Simulation summary

At the r2SCAN+rVV10 level, Ga₂S₅ (C2/m, no. 12) shows a mean atomic volume of 21.3 A^3/atom.
According to r²SCAN, Fe₂Ge₃Mn (Cmmm, no. 65) has a mean atomic volume of 14.7 A^3/atom.
At the r2SCAN+rVV10 level, C₆N₆O₃ (P6₃/m, no. 176) shows a mean atomic volume of 12.7 A^3/atom.
At the r2SCAN+rVV10 level, Bi₃La₄Te (I4/mmm, no. 139) shows a mean atomic volume of 35.7 A^3/atom.
At the r2SCAN+rVV10 level, TlSn4S8 (C2/m) shows a mean atomic volume of 27.9 A^3/atom.
At the r2SCAN+rVV10 level, La4P3S (Cmmm) shows a mean atomic volume of 27.0 A^3/atom.
According to r²SCAN, Cu₃₂Ga₁₅PSc₁₆ (Im-3m, no. 229) has a mean atomic volume of 14.4 A^3/atom.
According to r2SCAN+rVV10, orthorhombic CoTe2 (Pnnm) has a mean atomic volume of 22.0 A^3/atom. Experiment gives it a volume of 21.60 Å³/atom (diffraction).
According to HSE06+D3, F₄₈Mo₇Ta (Immm, no. 71) has a mean atomic volume of 18.3 A^3/atom.
At the HSE06 level, BaCaTi2O6 (P4/mmm) shows a mean atomic volume of 12.0 A^3/atom.
According to r²SCAN, B₂Sr (P6/mmm, no. 191) has a mean atomic volume of 14.0 A^3/atom.
At the r2SCAN+U level, ordered Mg₀.₇₅Zn₀.₂₅FeP₄O₁₂ (P2, no. 3) shows a mean atomic volume of 12.0 A^3/atom.
At the r2SCAN+rVV10 level, Bi₈Br₄FeS₁₆Sb₃ (P-1, no. 2) shows a mean atomic volume of 24.1 A^3/atom.
According to r²SCAN, GaNi₆Si (P4/mmm, no. 123) has a mean atomic volume of 10.7 A^3/atom.
At the r²SCAN level, NiTi₃Zn₂ (P4mm, no. 99) shows a mean atomic volume of 14.7 A^3/atom.
According to r²SCAN, Ba₇HfN₈O₁₆Ta₈ (Pmm2, no. 25) has a mean atomic volume of 14.0 A^3/atom.
At the r²SCAN level, AlCTi₂ MAX phase shows a mean atomic volume of 13.8 A^3/atom.
At the r²SCAN level, N₅Sc₄Ta (C2/m, no. 12) shows a mean atomic volume of 11.1 A^3/atom.
According to HSE06, ScAsO3 (R3m) has a mean atomic volume of 14.6 A^3/atom.
At the r²SCAN level, Al₃TcZr₂ (P6₃/mmc, no. 194) shows a mean atomic volume of 17.4 A^3/atom.
According to HSE06, Ca₂In₂O₅ (Pnma, no. 62) has a mean atomic volume of 14.2 A^3/atom.
At the r²SCAN level, Au₂Mn (I4/mmm, no. 139) shows a mean atomic volume of 16.7 A^3/atom.
According to r2SCAN+rVV10, ReAlGe (I4mm) has a mean atomic volume of 14.1 A^3/atom.
At the r2SCAN+rVV10 level, Mg5Te4S (I-4) shows a mean atomic volume of 30.9 A^3/atom.